{"formula": "tetragonal lithium chromium niobium oxide LiCrNbO4", "sg": "P4322", "xc": "DFT-r2SCAN", "near-Fermi-level density of states (DOS, window half-width ≈ 0.4 eV) [states/eV per atom]": 0.196, "electron spin polarization in an energy window around EF [%]": 66.17, "highest spin magnetic moment among all atomic sites [Bohr magnetons]": 2.675}
{"formula": "tetragonal Mn2PCl", "sg": "P4mm", "xc": "TPSS", "remark": "doubtful", "near-Fermi-level density of states (DOS, window half-width ≈ 0.4 eV) [states/eV per atom]": 0.293}
{"formula": "tetragonal Mn", "sg": "I4/mmm", "xc": "AM05", "near-Fermi-level density of states (DOS, window half-width ≈ 0.4 eV) [states/eV per atom]": 1.324, "highest spin magnetic moment among all atomic sites [Bohr magnetons]": 1.553, "observed": "Mn (I-43m): ordered moment = 1.7 μB (for Mn)"}
{"formula": "tetragonal Fe-Co-Pt compound Fe3Co2Pt", "sg": "P4/mmm", "xc": "DFT-PBE", "near-Fermi-level density of states (DOS, window half-width ≈ 0.4 eV) [states/eV per atom]": 0.938, "electron spin polarization in an energy window around EF [%]": -49.45, "highest spin magnetic moment among all atomic sites [Bohr magnetons]": 2.780}
{"formula": "monoclinic Sn4S5SeTe2", "sg": "Cm", "case": "+4.5% biaxial strain in the (010) plane, other dimensions held", "xc": "DFT-PBEsol", "remark": "doubtful: the average over energy may be far from the value at the Fermi level itself, and can even change the other way", "near-Fermi-level density of states (DOS, window half-width ≈ 0.4 eV) [states/eV per atom]": 0.177}
{"formula": "Ti3Pt2CuAl6", "sg": "Imm2", "case": "+1% biaxial strain in the (010) plane", "xc": "DFT (LDA)", "near-Fermi-level density of states (DOS, window half-width ≈ 0.4 eV) [states/eV per atom]": 0.529, "strain energy per atom [meV atom⁻¹]": 2.127, "avg. in-plane stress (+ = tension) [GPa]": 2.332}
{"formula": "Be12Co", "sg": "I4/mmm", "case": "-1% biaxial strain in the (001) plane", "xc": "DFT-PBE", "near-Fermi-level density of states (DOS, window half-width ≈ 0.4 eV) [states/eV per atom]": 0.166}
{"formula": "orthorhombic SnW3S4Se4", "sg": "Pmm2", "xc": "vdW-DF-cx", "near-Fermi-level density of states (DOS, window half-width ≈ 0.4 eV) [states/eV per atom]": 0.228}
{"formula": "monoclinic scandium chloride Sc7Cl10", "sg": "C2/m", "case": "-1.5% biaxial strain in the (001) plane, other dimensions held", "xc": "DFT-r2SCAN", "near-Fermi-level density of states (DOS, window half-width ≈ 0.4 eV) [states/eV per atom]": 0.442}
{"formula": "TiV2NbO8", "sg": "Cmmm", "case": "-1.5% uniaxial strain along [100], other dimensions held", "xc": "DFT-PBEsol", "near-Fermi-level density of states (DOS, window half-width ≈ 0.4 eV) [states/eV per atom]": 0.451, "electron spin polarization in an energy window around EF [%]": 91.01, "highest spin magnetic moment among all atomic sites [Bohr magnetons]": 1.312}
{"formula": "monoclinic ordered W0.75Mo0.25Si2", "sg": "P2/m", "case": "+0.8% uniaxial strain along [001]", "xc": "DFT-PBE", "near-Fermi-level density of states (DOS, window half-width ≈ 0.4 eV) [states/eV per atom]": 0.129}
{"formula": "TaBi2SbO10", "sg": "P4mm", "case": "on the lattice of TaNb2SbO10", "xc": "DFT-PBE", "near-Fermi-level density of states (DOS, window half-width ≈ 0.4 eV) [states/eV per atom]": 0.176}
{"formula": "hexagonal tantalum molybdenum sulfide TaMo3S8", "sg": "P-6m2", "case": "+1.5% biaxial strain in the (0001) plane", "xc": "vdW-DF-cx", "near-Fermi-level density of states (DOS, window half-width ≈ 0.4 eV) [states/eV per atom]": 0.176, "strain energy per atom [meV atom⁻¹]": 6.808, "avg. in-plane stress (+ = tension) [GPa]": 3.933}
{"formula": "hexagonal ordered W0.5Mo0.5N", "sg": "P-6m2", "case": "+1.2% biaxial strain in the (0001) plane", "xc": "DFT-PBEsol", "near-Fermi-level density of states (DOS, window half-width ≈ 0.4 eV) [states/eV per atom]": 0.452, "strain energy per atom [meV atom⁻¹]": 5.899, "avg. in-plane stress (+ = tension) [GPa]": 8.716}
{"formula": "tetragonal strontium hafnium niobium oxide Sr3Hf2NbO9", "sg": "P4/mmm", "xc": "DFT-r2SCAN", "remark": "doubtful", "near-Fermi-level density of states (DOS, window half-width ≈ 0.4 eV) [states/eV per atom]": 0.152}
{"formula": "monoclinic MoW3GeSi7", "sg": "Pm", "case": "-3% biaxial strain in the (010) plane", "xc": "vdW-DF-cx", "near-Fermi-level density of states (DOS, window half-width ≈ 0.4 eV) [states/eV per atom]": 0.115}
{"formula": "tetragonal VSi5C6", "sg": "P-4m2", "case": "at 10 GPa", "xc": "revTPSS", "near-Fermi-level density of states (DOS, window half-width ≈ 0.4 eV) [states/eV per atom]": 0.165}
{"formula": "monoclinic VHfSiGe", "sg": "Cm", "xc": "DFT (LDA)", "near-Fermi-level density of states (DOS, window half-width ≈ 0.4 eV) [states/eV per atom]": 0.742}
{"formula": "VW2NbS8", "sg": "P3m1", "case": "+0.75% biaxial strain in the (0001) plane", "xc": "vdW-DF2", "remark": "doubtful: the average over energy may be far from the value at the Fermi level itself, and can even change the other way", "near-Fermi-level density of states (DOS, window half-width ≈ 0.4 eV) [states/eV per atom]": 0.297, "electron spin polarization in an energy window around EF [%]": -14.69}
{"formula": "orthorhombic Ta-Nb-Mo-Al compound TaNbMo2Al12", "sg": "Pmmm", "xc": "DFT (LDA)", "near-Fermi-level density of states (DOS, window half-width ≈ 0.4 eV) [states/eV per atom]": 0.404}
{"formula": "In5GaPBi5", "sg": "Pmm2", "xc": "PBE+D3(BJ)", "remark": "doubtful: the average over energy may be far from the value at the Fermi level itself, and can even change the other way", "near-Fermi-level density of states (DOS, window half-width ≈ 0.4 eV) [states/eV per atom]": 0.338}
{"formula": "RuCo2NiSi8", "sg": "R3m", "case": "+2% biaxial strain in the (10-10) plane", "xc": "LAK", "near-Fermi-level density of states (DOS, window half-width ≈ 0.4 eV) [states/eV per atom]": 0.303}
{"formula": "orthorhombic titanium cobalt silicide TiCoSi", "sg": "Pnma", "xc": "DFT-PBEsol", "near-Fermi-level density of states (DOS, window half-width ≈ 0.4 eV) [states/eV per atom]": 0.759}
{"formula": "tetragonal magnesium copper cobalt oxide Mg14CuCoO16", "sg": "P4/mmm", "xc": "DFT-PBEsol", "remark": "doubtful", "near-Fermi-level density of states (DOS, window half-width ≈ 0.4 eV) [states/eV per atom]": 0.215, "electron spin polarization in an energy window around EF [%]": -46.27, "highest spin magnetic moment among all atomic sites [Bohr magnetons]": 2.341}